Task: estimate the rSCAN result for the B1 aluminium nitride(001) surface (10.1-Å-thick slab).
Answer: ionization potential (IP) 5.00 eV
In the lab, AlN (P63mc) shows an ionisation energy of 9.5 eV (air-exposed epitaxial film, unchanged after sputter and anneal, synchrotron ARUPS).

Q: What does DFT-r2SCAN give for a two-dimensional structure of Sb2SeTe2 (remark: doubtful)?
A: The ionization potential (IP) is 5.57 eV.

Task: estimate the revPBE result for the polar orthorhombic zirconium(IV) oxide(100) surface (5.3-Å-thick slab).
Answer: ionization potential (IP) 6.89 eV

Q: What does DFT (LDA) give for the wurtzite cadmium(II) selenide(10-10) surface (P63mc, #186) (14.9-Å-thick slab)?
A: The ionization potential (IP) is 5.87 eV.
When CdSe (P63mc) is measured, the ionisation energy is 6.62 eV (photoemission).

Task: estimate the DFT-PBEsol result for the zincblende cadmium monoxide(110) surface (9.0-Å-thick slab).
Answer: ionization potential (IP) 5.76 eV

Task: estimate the DFT-PBE result for a two-dimensional structure of Ge2TeSe.
Answer: ionization potential (IP) 4.34 eV

Task: estimate the DFT (LDA) result for a two-dimensional structure of rhombohedral BiSbTe3 (R3m, #160) (3-layer-thick film) (remark: doubtful).
Answer: ionization potential (IP) 5.10 eV

Task: estimate the SCAN result for the chalcopyrite cadmium tin diarsenide(110) surface (8.6-Å-thick slab).
Answer: ionization potential (IP) 5.13 eV

Task: estimate the DFT-PBEsol result for the orthorhombic SnSi2(100) surface (Imma, #74) (H-terminated 6.1 Å slab).
Answer: ionization potential (IP) 4.61 eV

Task: estimate the DFT-PBEsol result for a neutral Si antisite on the P site (Si_P) (site 1 of 3) in a sheet of silicon monophosphide (SiP) (supercell size: 36 atoms) (remark: doubtful).
Answer: ionization potential (IP) 5.59 eV

Task: estimate the LAK result for the half-Heusler titanium cobalt antimonide(110) surface (12.5-Å-thick slab).
Answer: ionization potential (IP) 4.41 eV

Task: estimate the DFT-PBE result for the rhombohedral ZnHgSSe(11-20) surface (R3m, #160) (4.1-Å-thick slab).
Answer: ionization potential (IP) 5.79 eV

Q: What does rVV10 give for a two-dimensional structure of rhombohedral GeBi2Te4 (R-3m, #166) (1 ML)?
A: The ionization potential (IP) is 5.37 eV.

Q: What does rVV10 give for a sheet of SnO (Pmn21) (1 layer)?
A: The ionization potential (IP) is 5.56 eV.
Measurements on SnO (P4/nmm) find an ionisation energy of 4.65 eV (film, p-type, measured in air, photoelectron spectroscopy in air).

Task: estimate the PW91 result for a two-dimensional structure of monoclinic TiHf3SSe7 (Cm, #8) (1 ML).
Answer: ionization potential (IP) 5.55 eV

Task: estimate the HSE06@PBE result for the (10-10) surface of InGaAl2O6 (P-3m1) (8.2 Å film).
Answer: ionization potential (IP) 7.33 eV

Task: estimate the LAK result for a two-dimensional structure of orthorhombic NbScN2Br2 (Pmm2, #25) (2-layer-thick film) (remark: doubtful).
Answer: ionization potential (IP) 7.25 eV

Task: estimate the DFT-r2SCAN result for the monoclinic aluminum orthoniobate(100) surface (11.6-Å-thick slab).
Answer: ionization potential (IP) 8.05 eV

Q: What does vdW-DF-cx give for the rutile tin(IV) oxide(001) surface (P42/mnm, #136) (8.0-Å-thick slab)?
A: The ionization potential (IP) is 6.42 eV.
Experiment gives SnO2 (P42/mnm) an ionisation energy of 7.9 eV (valence band maximum relative to vacuum).

Q: What does DFT (LDA) give for the rhombohedral Ga4CdAs4S(11-20) surface (R3m, #160) (6.0-Å-thick slab)?
A: The ionization potential (IP) is 5.28 eV.

Q: What does DFT-PBE give for the (11-20) surface of SbPbAsO6 (P312) (10.4 Å film)?
A: The ionization potential (IP) is 7.20 eV.

Task: estimate the r²SCAN+D3(BJ)-ATM result for the (10-10) surface of 2H-GaCuO2 (P63/mmc) (10.5 Å film).
Answer: ionization potential (IP) 5.04 eV

Q: What does DFT-PBEsol give for the cubic strontium difluoride(111) surface (16.6-Å-thick slab)?
A: The ionization potential (IP) is 7.75 eV.
Experiment gives SrF2 (Fm-3m) an ionisation energy of 10.96 eV (printed as work function, Fermi energy plus half the gap).

Q: What does HSEsol give for the rhombohedral YCuOS(11-20) surface (R3m, #160) (5.7-Å-thick slab)?
A: The ionization potential (IP) is 4.59 eV.